DFT results

crystal & space group & system & theory & remark & result & measured \\
\hline
SnSiO$_{4}$ & Cmmm & - & LDA & - & volume 10 Å³ per atom & - \\
δ-HfN & - & - & PBE & without LO-TO splitting & ω$_{max}$(Γ) 485 cm-1 & - \\
GeCrTe$_{3}$ & - & atomically thin sheet, ε$_{biax}$ = +3.6% in plane & LDA & - & net magnetization 0.6 μB/atom & - \\
Zr$_{3}$Ti$_{2}$O$_{10}$ & C2/m & - & PBEsol & - & calculated lowest direct band-gap energy E$_{dir}$ 2.499 eV & - \\
PdNi$_{3}$Ge$_{2}$Si$_{2}$ & Pm & under biaxial strain of -0.75% in the (010) plane & LDA & - & DOS within ~0.2 eV of E$_{F}$ 0.293 states/eV per atom & - \\
CsCl-type IrGa & Pm-3m & - & BLYP & - & volume 15 Å³ per atom & volume 13.55 Å³/atom (diffraction) \\
SrPbRu$_{2}$O$_{6}$ & I$\bar{4}$2m & under biaxial strain of +2% in the (110) plane & MACE-MPA-0 (machine-learned potential) & - & volume 13 Å³ per atom & - \\
Na2GeO3 & Cmc21 & +3% biaxial strain in the (001) plane & PBEsol & - & electron effective mass m* 0.42 m_0 & - \\